With GW (G0W0 from PBE), we obtain for GeSi11 (C2) a computed band gap of 1.08 eV.
Calculations on LiCl (Fm-3m) (on the lattice of LiBr) with GW (G0W0 from PBE) yield a computed band gap of 8.14 eV. As measured, unstrained LiCl (rock salt, Fm-3m) has a band gap of 9.4 eV (mostly low-temperature values).
Calculations on LiBaH3 (Pm-3m) with LAK yield a bulk modulus of 40 GPa.
Calculations on cubic ordered SnSe<sub>0.75</sub>S<sub>0.25</sub> (Pm-3m) (+2.4% equibiaxial strain in (111)) with PBE yield a lattice constant a of 6.058 Å, a density of 5.564 g/cm³, a mean distance to the nearest neighbour of 3.029 Å, a shortest distance from S to its first shell of neighbours of 3.029 Å, a longest distance from S to its first shell of neighbours of 3.029 Å and a strain normal to the (111) plane of -2.249 %.
Calculations on orthorhombic manganese aluminum carbide Mn<sub>2</sub>AlC<sub>2</sub> (Cmmm) with r2SCAN yield a magnetic moment of 0.81 μB per atom.
Calculations on monoclinic Ru<sub>2</sub>NbCN<sub>2</sub> (Pm) (cell parameters taken from Ta<sub>2</sub>NbCN<sub>2</sub>) with r2SCAN yield a density of states within about 0.2 eV of the Fermi level of 0.700 states/eV per atom.
With PET-OMAD-S (machine-learned potential), we obtain for monoclinic In<sub>4</sub>NPAs<sub>2</sub> (Pm) (under uniaxial strain of -1.2% in the [010] direction) an energy relative to the unstrained cell of 0.920 meV/atom and a uniaxial stress, positive in tension of -1.042 GPa.
Calculations on orthorhombic ordered Ta<sub>0.5</sub>Nb<sub>0.5</sub>P (Imm2) (+2% equibiaxial strain in (100)) with PBEsol yield a lowest optical phonon at the zone centre (negative if imaginary) of 155.9 cm⁻¹.
Calculations on trigonal C<sub>3</sub>Si<sub>5</sub> (P3m1) with LAK yield a formation energy of 0.73 eV per atom.
With r2SCAN, we obtain for TiTaCo2Si2 (P21/m) a density of states within about 0.4 eV of the Fermi level of 0.601 states/eV per atom.
With r2SCAN, we obtain for hexagonal Pt<sub>6</sub>Ge<sub>2</sub>Si (P-6) a lattice constant a of 6.640 Å, a lattice constant c of 3.583 Å, a density of 16.31 g/cm³, a mean distance to the nearest neighbour of 2.464 Å, a shortest distance from Pt to its first shell of neighbours of 2.389 Å and a longest distance from Pt to its first shell of neighbours of 2.981 Å.
With WC, we obtain for rhombohedral indium aluminum nitride In<sub>5</sub>AlN<sub>6</sub> (R3) a computed smallest direct gap of 0.224 eV.
With LDA, we obtain for orthorhombic ordered InTe<sub>0.5</sub>S<sub>0.5</sub> (Fmmm) a volume of 26.9 Å³ per atom.
With HSE06, we obtain for Al4TeSeS2 (P3m1) a computed smallest direct gap of 1.934 eV.
With LDA, we obtain for HfZrN2O (Cm) (+4.5% biaxial strain in the (010) plane) a computed smallest direct gap of 1.831 eV.
With PET-OMat-S (machine-learned potential), we obtain for rhombohedral V<sub>2</sub>CSi (R-3m) (cell parameters taken from Nb<sub>2</sub>CSi) a lowest optical phonon at the zone centre (negative if imaginary) of 70.07 cm⁻¹.
With PET-OMAD-S (machine-learned potential), we obtain for trigonal Ga<sub>2</sub>NP (P3m1) (+2% equibiaxial strain in (0001)) an energy relative to the unstrained cell of 8.057 meV/atom and a mean in-plane stress, positive in tension of 4.119 GPa.
With PBE, we obtain for HfN (P63/mmc) (started as NiAs type) a density of states within about 0.2 eV of the Fermi level of 0.372 states/eV per atom, a mean Fermi velocity of 4.978 10⁵ m/s and an energy relative to the P63/mmc structure of 326.5 meV/atom.
Calculations on trigonal cesium rubidium zirconium fluoride CsRbZrF<sub>6</sub> (P3m1) with PBE0 yield a computed smallest direct gap of 10.03 eV.
Calculations on orthorhombic Li<sub>2</sub>GeO<sub>3</sub> (Cmc2<sub>1</sub>) (-2.4% equibiaxial strain in (001)) with PBE+D3 yield a computed smallest direct gap of 3.908 eV. In experiments on unstrained Li2GeO3 (Cmc21), the optical gap is 6.0 eV.
Calculations on orthorhombic Al<sub>3</sub>PAs<sub>2</sub> (C222) with GFN1-xTB (tight binding) yield a volume of 21.5 Å³ per atom.
Calculations on VSeTe (P-3m1) with PBE+D3(BJ) yield a computed band gap of 0.00 eV.
Calculations on alpha-CdSO4 ((100) biaxial strain, ε∥ = +3%, ε⊥ = 0) with HSE06@PBE yield a computed smallest direct gap of 4.793 eV.
Calculations on CdPt2 (Fd-3m) with PBE yield a volume of 18.1 Å³ per atom.
Calculations on cubic PbTiO3 (Pm-3m) (started as Pm-3m) with PBE yield a density of 8.064 g/cm³, a mean distance to the nearest neighbour of 2.148 Å, a lattice constant a of 3.966 Å and a shortest distance from Pb to another atom of 2.805 Å. Experimentally, PbTiO3 (Pm-3m) has a = 3.96 Å (cubic perovskite). Experimentally, PbTiO3 (P4mm) has a density of 7.9 g/cm³ (single crystal).
Calculations on Lu2CoIn3 (P63/mmc) (no spin) with LDA yield a density of states within about 0.4 eV of the Fermi level of 0.704 states/eV per atom.
With PBEsol, we obtain for monoclinic Fe-Pd-Ni compound Fe<sub>3</sub>PdNi<sub>2</sub> (C2/m) (-1% equibiaxial strain in (001)) a lattice constant a of 10.61 Å, a lattice constant b of 2.561 Å, a lattice constant c of 5.249 Å, a density of 9.398 g/cm³, a mean distance to the nearest neighbour of 2.448 Å and a shortest distance from Pd to its first shell of neighbours of 2.558 Å.
Calculations on hexagonal Ti-In-Tl-Sn compound Ti<sub>12</sub>In<sub>2</sub>TlSn (P-6m2) (+2.25% axial strain along [0001] at fixed cross-section) with PBE (remark: doubtful: it includes the strain energy of another functional's geometry) yield an energy relative to the unstrained cell of -7.357 meV/atom.
Calculations on rhombohedral yttrium aluminum oxide YAl<sub>3</sub>O<sub>6</sub> (R3) with LDA yield a lattice constant a of 4.979 Å, a lattice constant c of 13.03 Å, a density of 4.733 g/cm³, a mean distance to the nearest neighbour of 1.888 Å, a shortest distance from Y to its first shell of neighbours of 2.132 Å and a longest distance from Y to its first shell of neighbours of 2.132 Å.
With PBE, we obtain for hexagonal yttrium silver oxide YAgO<sub>2</sub> (P6<sub>3</sub>/mmc) (+2.4% equibiaxial strain in (0001)) a lattice constant a of 3.616 Å, a lattice constant c of 12.28 Å, a density of 5.463 g/cm³, a mean distance to the nearest neighbour of 2.130 Å, a shortest distance from Y to its first shell of neighbours of 2.316 Å and a longest distance from Y to its first shell of neighbours of 2.316 Å.
With r2SCAN, we obtain for Pb2TeO5 (C2/m) a hole mass (harmonic mean over directions) of 1.480 m_e.
Calculations on a 2D sheet of ZrSnSe<sub>2</sub>Te<sub>2</sub> (uniaxial ε = +4.8% along the shortest lattice translation) with PBE yield a work function of 5.49 eV.